Task: estimate the HSE06 result for AsGa3P2 [No. 186].
Answer: calculated max. energy gap near E_F 1.788 eV and calculated energy gap between occupied and unoccupied states 1.788 eV

Task: estimate the HSE06 result for Sb_{Si} (site 3 of 5) in Ge3Si5 [No. 10] (on 1 of 20 sublattice sites).
Answer: calculated max. energy gap near E_F 0.627 eV and calculated energy gap between occupied and unoccupied states 0.000 eV

Task: estimate the HSE06 result for potassium iron selenide (KFeSe2) [No. 15].
Answer: calculated max. energy gap near E_F 2.003 eV, calculated energy gap between occupied and unoccupied states 2.003 eV and max. atomic spin moment m_s 3.623 Bohr magnetons
In experiments on it, the ordered moment is 3 μB (powder, for Fe, neutron diffraction).

Q: What does HSE06 give for AsBiNiO5 [No. 2]?
A: The calculated max. energy gap near E_F is 4.284 eV, the calculated energy gap between occupied and unoccupied states is 4.284 eV and the max. atomic spin moment m_s is 1.762 Bohr magnetons.

Q: What does HSE06 give for Ti_{Si}⁰ in C2SiTi [No. 115] (supercell size: 32 atoms)?
A: The calculated max. energy gap near E_F is 1.308 eV and the calculated energy gap between occupied and unoccupied states is 1.308 eV.

Task: estimate the HSE06 result for V_{F}⁰ in Cl4FTiTl2 [No. 123] (supercell size: 32 atoms) (remark: doubtful).
Answer: calculated max. energy gap near E_F 2.188 eV

Q: What does r2SCAN+D3(BJ) give for GaInSeTe [No. 160]?
A: The calculated max. energy gap near E_F is 0.345 eV and the calculated energy gap between occupied and unoccupied states is 0.345 eV.

Q: What does PBEsol give for Bi substituting for S (site 3 of 3) in HfS3 [P21/m] (1 in 24) (remark: doubtful: the moment doesn't fit the electron count, so bands are partly filled on this k-mesh)?
A: The calculated max. energy gap near E_F is 0.235 eV and the calculated energy gap between occupied and unoccupied states is 0.000 eV.
In experiments on undoped HfS3 (monoclinic P2_1/m, P21/m), the band gap is 2.45 eV (single crystal, UV-VIS absorption).

Q: What does RS-DDH give for Rb_{Cs} in cesium thallium indium iodide (CsTlIn2I4) [No. 10] (on 1 of 4 sublattice sites)?
A: The calculated max. energy gap near E_F is 3.115 eV and the calculated energy gap between occupied and unoccupied states is 3.115 eV.

Q: What does HSE06 give for V_{S}⁰ in barium aluminum sulfide (BaAl2S4) [No. 125] (supercell size: 28 atoms)?
A: The calculated max. energy gap near E_F is 3.202 eV and the calculated energy gap between occupied and unoccupied states is 3.202 eV.
When undoped BaAl2S4 (cubic, Pa-3) is measured, the band gap is 4.1 eV.

Task: estimate the PBEsol+D3(BJ) result for LiH3NI [P21].
Answer: calculated max. energy gap near E_F 4.089 eV and calculated energy gap between occupied and unoccupied states 4.089 eV

Task: estimate the HSE06 result for I_{Cl} (site 1 of 2) in sodium cadmium tin chloride (Na2CdSnCl6) [No. 146] (on 1 of 24 sublattice sites).
Answer: calculated max. energy gap near E_F 3.587 eV and calculated energy gap between occupied and unoccupied states 3.587 eV

Task: estimate the HSE06 result for Ti_{V} in rubidium vanadium manganese fluoride (Rb2VMnF6) [No. 225] (on 1 of 4 sublattice sites) (remark: doubtful).
Answer: calculated max. energy gap near E_F 2.071 eV and calculated energy gap between occupied and unoccupied states 2.071 eV

Task: estimate the DD-r2SCANH result for Se_{S} (2-fold site) in H2NaO4S2 [No. 5] (on 1 of 8 sublattice sites).
Answer: calculated max. energy gap near E_F 6.985 eV and calculated energy gap between occupied and unoccupied states 6.985 eV

Q: What does vdW-DF-cx give for sodium lanthanum titanium oxide (NaLaTi2O6) [No. 146]?
A: The calculated max. energy gap near E_F is 2.293 eV and the calculated energy gap between occupied and unoccupied states is 2.293 eV.

Q: What does r2SCAN give for O_{i}⁰ in Se2TeZn3 [No. 156] (supercell size: 48 atoms)?
A: The calculated max. energy gap near E_F is 1.097 eV and the calculated energy gap between occupied and unoccupied states is 1.097 eV.

Q: What does r2SCAN give for Cl_{S} (next to 4 Zn) in HgS2SeZn2 [No. 160] (on 1 of 8 sublattice sites)?
A: The calculated max. energy gap near E_F is 0.240 eV and the calculated energy gap between occupied and unoccupied states is 0.000 eV.

Task: estimate the HSE06 result for Ag2HgS2Se2Si [No. 5].
Answer: calculated max. energy gap near E_F 1.298 eV and calculated energy gap between occupied and unoccupied states 1.298 eV

Q: What does HSE12 give for FSbSrZn [No. 129]?
A: The calculated max. energy gap near E_F is 0.798 eV and the calculated energy gap between occupied and unoccupied states is 0.798 eV.

Task: estimate the HLE17 result for Pb substituting for Ga in ScAg2GaS4 [I-4] (1 in 5).
Answer: calculated max. energy gap near E_F 1.465 eV and calculated energy gap between occupied and unoccupied states 0.339 eV

Q: What does DSH give for Ga2S2Te [I41md]?
A: The calculated max. energy gap near E_F is 3.568 eV and the calculated energy gap between occupied and unoccupied states is 3.568 eV.

Task: estimate the DD-r2SCANH result for AcBrHI [No. 160].
Answer: calculated max. energy gap near E_F 5.630 eV and calculated energy gap between occupied and unoccupied states 5.630 eV

Q: What does HSEsol give for Sb_{P} (site 6 of 6) in indium gallium aluminum phosphide (InGa2AlP4) [No. 38] (on 1 of 16 sublattice sites)?
A: The calculated max. energy gap near E_F is 1.818 eV and the calculated energy gap between occupied and unoccupied states is 1.818 eV.

Q: What does HSE06 give for Te_{In} in zincblende AsIn [No. 216] (on 1 of 16 sublattice sites)?
A: The calculated max. energy gap near E_F is 0.480 eV and the calculated energy gap between occupied and unoccupied states is 0.000 eV.
Measurements on undoped AsIn (zincblende, F-43m) find a band gap of 0.35 eV (298 K, direct).